First-principles data

| formula | symmetry | system | functional | remark | result | lab value |
|---|---|---|---|---|---|---|
| Li8ICl7 | Fm-3m | - | DFT-PBEsol | - | calculated electronic band gap 4.90 eV | - |
| NaInO2 | R-3m | -2.25% uniaxial strain along [0001], other dimensions held | DFT-PBEsol | doubtful | reciprocal of the direction-averaged inverse hole effective mass 1.403 m_0 | - |
| α-Ga2O3 | R-3c | - | PET-OMAD-S (machine-learned potential) | without LO-TO splitting | highest phonon wavenumber at q = 0 (without LO–TO splitting) 665 1/cm | Ga2O3 (corundum, R-3c): highest zone-centre phonon = 686.7 cm⁻¹ (film, Raman scattering) |
| Ca3GeP | Pm-3m | - | DFT-PBEsol | - | Poisson's ratio νH in the Hill approximation 0.247; vL (polycrystal) 5.278 km/s; speed of sound (shear waves, polycrystal) 3.059 km/s; θD from the mean sound velocity 324.9 K | - |
| half-Heusler YNiSb | - | +3.6% biaxial strain in the (001) plane | LDA+SOC | doubtful: the gap is so narrow that the bands may be crossed or inverted | calculated min. direct gap 0.874 eV | - |
| Nb4Al2CN | P-3m1 | - | RPBE | - | volume 14.7 A^3/atom | - |
| AgI | F-43m | - | DFT-PBE | - | vL (polycrystal) 2.532 km/s; speed of sound (shear waves, polycrystal) 1.068 km/s; θD from the mean sound velocity 108.2 K | longitudinal speed of sound = 2.28 km/s (B3, polycrystal), transverse speed of sound = 0.86 km/s (B3, polycrystal), Debye temperature = 134 K (zincblende) |
| BP | P6_3/mmc | - | PBEsol+D3(BJ) | - | density of states within about 0.2 eV of the Fermi energy 0.257 states/eV per atom; mean Fermi speed 10.45 10⁵ m/s; energy relative to wurtzite 1067 meV per atom | - |
| rock-salt RbCl | Fm-3m | at 1 GPa | DFT-PBE | - | compression modulus 19 GPa | RbCl (NaCl structure, Fm-3m) at ambient pressure: bulk modulus = 15.6 GPa (298 K, adiabatic) |
| YPt3 | Pm-3m | on the lattice of ScPt3 | DFT-PBEsol | - | average nearest-neighbour interatomic distance 2.795 angstrom; mean bond length between the Y site and its 12 nearest neighbours 2.795 angstrom | - |
| cubic LuH2 | - | - | DFT-PBEsol | - | theoretical density 9.613 g/cm3; average nearest-neighbour interatomic distance 2.149 angstrom; unit-cell parameter a 4.964 angstrom; mean bond length between the Lu site and its 8 nearest neighbours 2.149 angstrom | density = 9.22 g/cm³ (fluorite), a = 5.033 Å (cubic fluorite-type, powder) |
| BaAg2As2 | I4/mmm | - | PET-OMat-S (machine-learned potential) | without LO-TO splitting | highest phonon wavenumber at q = 0 (without LO–TO splitting) 203 1/cm | - |
| ScYAl2N4 | P4mm | - | DFT-PBE | - | reciprocal of the direction-averaged inverse hole effective mass 0.356 m_0 | - |
| rock-salt KBr | Fm-3m | - | DFT-PBEsol | - | static dielectric constant κ 5.3 | static permittivity = 4.78 (NaCl structure) |
| rocksalt MgSe | Fm-3m | - | PET-OMAD-S (machine-learned potential) | - | vL (polycrystal) 5.307 km/s; speed of sound (shear waves, polycrystal) 3.157 km/s; θD from the mean sound velocity 382.1 K | - |
| InAl3P4 | P-4m2 | on the lattice of InGa3P4 | PBEsol+D3 | - | reciprocal of the direction-averaged inverse hole effective mass 0.308 m_0 | - |
| BaCu2Se2 | I4/mmm | -1.5% biaxial strain in the (001) plane | DFT-PBEsol | doubtful: the gap is so narrow that the bands may be inverted | CBM effective mass 0.12 m_0 | - |
| galena (PbS) | Fm-3m | - | rev-vdW-DF2 | - | formation energy -0.72 eV/atom | formation enthalpy = -24 kcal/mol (galena, 298 K) |
| GaBNAs | P-6m2 | - | PBE+D3(BJ) | - | unit-cell parameter a 3.293 angstrom; lattice constant c 6.679 angstrom; theoretical density 4.485 g/cm3; average nearest-neighbour interatomic distance 1.901 angstrom; shortest bond length from N to its first coordination sphere 1.901 angstrom; longest N bond length in the first coordination shell 1.901 angstrom | - |
| Ag | Fm-3m | - | optB86b-vdW | - | volume 17.1 A^3/atom | volume = 16.87 Å³/atom (diffraction) |
| WMo3 | P4/mmm | - | DFT-r2SCAN | - | ρab (phonon-limited, 300 K) 6.311 μΩ cm; c-axis ρe-ph at 300 K 6.699 μΩ cm; electron-phonon mass enhancement parameter λ 0.371; electronic mean free path ℓ at 300 K 13.11 nm | - |
| KRhO2 | R-3m | - | DFT-PBE | - | volume 13.0 A^3/atom | - |
| ZrSc3N4 | Pm-3m | - | DFT-PBE | - | volume 11.6 A^3/atom | - |
| ZrHfC2 | P4/mmm | - | DFT-PBEsol | - | theoretical density 9.778 g/cm3; average nearest-neighbour interatomic distance 2.319 angstrom; unit-cell parameter a 3.280 angstrom; lattice constant c 4.637 angstrom; mean bond length between the Hf site and its 6 nearest neighbours 2.319 angstrom | - |